* 3R-molybdenum disulfide: DFT (LDA) cell volume per atom 16.8 Å³ per atom; vs observed: volume = 17.73 Å³/atom (diffraction)
* rock-salt LaTe in Fm-3m: DFT-r2SCAN cell volume per atom 34.2 Å³ per atom; vs observed: volume = 33.32 Å³/atom (diffraction)
* Rb$_{3}$NbSe$_{4}$ in I$\bar{4}$2m: DFT-PBE cell volume per atom 46.8 Å³ per atom
* ScGaN2 in P4/mmm: DFT-r2SCAN cell volume per atom 10.5 Å³ per atom
* Au$_{2}$CuSn$_{3}$ in R$\bar{3}$c: SevenNet-0 (machine-learned potential) cell volume per atom 22.4 Å³ per atom
* HgMnSTe in P4/mmm, at 1.5 GPa: PET-OMat-S (machine-learned potential) cell volume per atom 23.3 Å³ per atom
* BaPbHfZrO$_{6}$ in I$\bar{4}$: DFT-r2SCAN cell volume per atom 14.3 Å³ per atom
* Ti$_{3}$MoCo$_{2}$ in Fmm2, uniaxial strain ε = +3% along [100]: SevenNet-0 (machine-learned potential) cell volume per atom 14.6 Å³ per atom
* monoclinic molybdenum ditelluride, (001) biaxial strain, ε = +3%: PBE+D3(BJ) cell volume per atom 25.1 Å³ per atom; vs observed: unstrained MoTe2 (P63/mmc): volume = 24.96 Å³/atom (diffraction)
* barium antimonate (BaSb$_{2}$O$_{6}$) in P$\bar{3}$1m, (11$\bar{2}$0) biaxial strain, ε = -3.6%: PET-MAD-S 1.6 (machine-learned potential) cell volume per atom 15.2 Å³ per atom; vs observed: unstrained BaSb2O6 (P-31m): volume = 15.59 Å³/atom (294 K, diffraction)
* PdSeS in P2$_{1}$/c, (010) biaxial strain, ε = -2.4%: DFT-PBEsol cell volume per atom 20.3 Å³ per atom
* K2PtC2 in P-3m1: SCAN cell volume per atom 23.6 Å³ per atom
* Zr$_{2}$GeSiSe$_{8}$ in Pmmm: DFT-PBEsol cell volume per atom 24.2 Å³ per atom
* IrPdSi$_{2}$ in Pmm2: PET-OMat-S (machine-learned potential) (remark: doubtful: it relaxed to a cell whose proportions differ from the given one's by over 8%) cell volume per atom 14.2 Å³ per atom
* BiInGa$_{2}$O$_{6}$ in P$\bar{3}$m1: SevenNet-l3i5 (machine-learned potential) cell volume per atom 12.9 Å³ per atom
* Ba$_{4}$Bi$_{2}$PN in Amm2: PET-MAD-S 1.6 (machine-learned potential) cell volume per atom 35.5 Å³ per atom
* SnGe$_{2}$S$_{3}$ in Cm: PET-OMAD-S (machine-learned potential) cell volume per atom 21.1 Å³ per atom
* beta-InGaO$_{3}$: PET-OMat-S+D3(BJ) (machine-learned potential) cell volume per atom 12.6 Å³ per atom; vs observed: InGaO3 (P63/mmc): volume = 11.42 Å³/atom (diffraction)
* monoclinic GeBiSbTe4 in C2/m, #12, under biaxial strain of +1% in the (010) plane: DFT-PBEsol cell volume per atom 29.9 Å³ per atom
* GaAlP2 in R3m, R3m order with 12% unlike pairs: GFN1-xTB (tight binding) cell volume per atom 21.9 Å³ per atom
* β-quartz germanium dioxide in P6$_{2}$22: PET-MAD-S 1.6 (machine-learned potential) cell volume per atom 16.4 Å³ per atom; vs observed: GeO2 (P42/mnm): volume = 9.22 Å³/atom (diffraction)
* cubic PbTiO3 in Pm-3m: RPBE cell volume per atom 12.8 Å³ per atom; vs observed: PbTiO3 (P4mm): volume = 12.63 Å³/atom (diffraction)
* zinc oxide (ZnO) in P4$_{2}$/mmc: SevenNet-0 (machine-learned potential) cell volume per atom 12.3 Å³ per atom; vs observed: ZnO (P63mc): volume = 11.90 Å³/atom (293 K, diffraction)
* TaVS$_{2}$Se$_{2}$ in P3m1: PBE+D3(BJ) cell volume per atom 19.1 Å³ per atom